Calculated properties

Crystal & Symmetry & Case & observed & Theory & Remark & Result \\
\hline
hexagonal FrYO$_2$ & P6$_3$/mmc, hexagonal & - & - & r²SCAN & - & lattice parameter a 3.576 Å; c lattice constant 13.90 Å; crystal density 7.418 g/cm³; ⟨d$_{NN}$⟩ 2.543 Å; minimum interatomic distance 2.343 Å \\
cubic RuRhAlSi(110) surface & F$\bar{4}$3m, cubic & thickness t = 4.2 Å & - & HSE & doubtful: it includes the strain energy of another functional's geometry & E$_{surf}$ 2.05 J/m2 \\
monoclinic Mo$_2$As$_3$(001) surface & P2$_1$/m, monoclinic & thickness t = 8.6 Å & - & GGA-PBEsol & - & E$_{surf}$ 1.56 J/m2 \\
monoclinic InAl$_2$P$_2$Sb & Cm, monoclinic & Se substituting for P (Se$_{P}$) (next to 2 Al and 2 In), doped with 25% selenium & - & MS1 & - & computed largest eigenvalue gap in the neighborhood of the Fermi level 1.321 eV; computed gap between the highest occupied and lowest unoccupied levels 0.000 eV \\
monoclinic strontium tellurate & P2/c, monoclinic & - & SrTeO4 (Pbcn): volume 15.40 Å³/atom (295 K, diffraction) & BEEF-vdW & - & mean atomic volume 15.3 Å3/atom \\
Ti2CuAl3 & P63/mmc & - & - & PET-OMat-S (machine-learned potential) & - & formation energy from the elements -0.39 eV atom⁻¹ \\
monoclinic WSnS$_2$Te$_2$ & Cm, monoclinic & As substituting for Te (As$_{Te}$) (9-fold site), 1 out of 12 & - & rVV10 & doubtful & energy of substitution 0.22 eV \\
Pt2NiAgCu8 & P2/m & - & - & r2SCAN+SOC & - & N(E) within ~0.4 eV of E$_F$ 0.550 states/eV per atom \\
aluminum trichloride & - & Pb substituting for Al (Pb$_{Al}$) in a sheet, 1 out of 8 & - & HSE & - & computed largest eigenvalue gap in the neighborhood of the Fermi level 4.596 eV; computed gap between the highest occupied and lowest unoccupied levels 0.899 eV; net spin magnetization integrated over the cell 1 μB; maximum spin magnetic moment on a single atom 0.259 μB \\
rhombohedral IrAlF$_6$ & R$\bar{3}$, rhombohedral & - & - & GGA-PBEsol & - & formation energy from the elements -2.35 eV atom⁻¹ \\
Mg2Sc3Ag3 & P-1 & neutral Ag-on-Sc antisite (next to 6 Ag, 4 Mg and 4 Sc), 32-atom cell, from the pure elements & - & GGA-PBEsol & doubtful: it relaxed to a cell whose proportions differ from the given one's by over 8% & formation enthalpy 0.26 eV \\
orthorhombic AgTaS$_3$ & Cmcm, orthorhombic & Mg substituting for Ag (Mg$_{Ag}$), 1 out of 6 & - & HSE & - & N(E) within ~0.4 eV of E$_F$ 0.121 states/eV per atom \\
triclinic H$_2$InPO$_5$(001) surface & P$\bar{1}$, triclinic & thickness t = 13.0 Å & - & HSE & - & computed electronic band gap 5.13 eV \\
rhombohedral TlGaF$_6$ & R$\bar{3}$, rhombohedral & Zn substituting for Ga (Zn$_{Ga}$), 1 out of 4 & - & DD-PBE0 & - & net spin magnetization integrated over the cell 1 μB \\
AuY$_5$Te$_4$ & I4/m, No. 87 & - & - & PET-OMAD-S (machine-learned potential) & - & formation energy from the elements -1.28 eV atom⁻¹ \\
hexagonal Hf$_2$InN & P6$_3$/mmc, hexagonal & neutral In self-interstitial (In$_{i}$), 32-atom supercell, elemental reference states & - & r²SCAN & - & formation enthalpy 5.17 eV \\